Task: estimate the PBE+D4 result for the (10-10) wurtzite aluminium nitride surface (8.1 Å thin film).
Answer: calculated band gap 2.59 eV
When bulk AlN (2H, P63mc) is measured, the band gap is 6.2 eV (direct).

Q: What does HSE06@PBE give for Sn3Se5S (R3)?
A: The calculated band gap is 1.09 eV.
Experimentally, Sn3Se5S (alloy, P-3m1) has an optical gap of 1.41 eV (300 K, piezoreflectance).

Task: estimate the HSE06 result for FeSi-type ruthenium monosilicide (remark: doubtful: the step to a band edge, which was taken from another method's bands, may not hold here).
Answer: calculated band gap 0.64 eV
As measured, it has a band gap of 0.26 eV (electrical transport).

Q: What does PBEsol+D3(BJ) give for NaBiSeS (I41md) (remark: doubtful: the k-points may have missed a band edge, or a crossing of bands)?
A: The calculated band gap is 0.57 eV.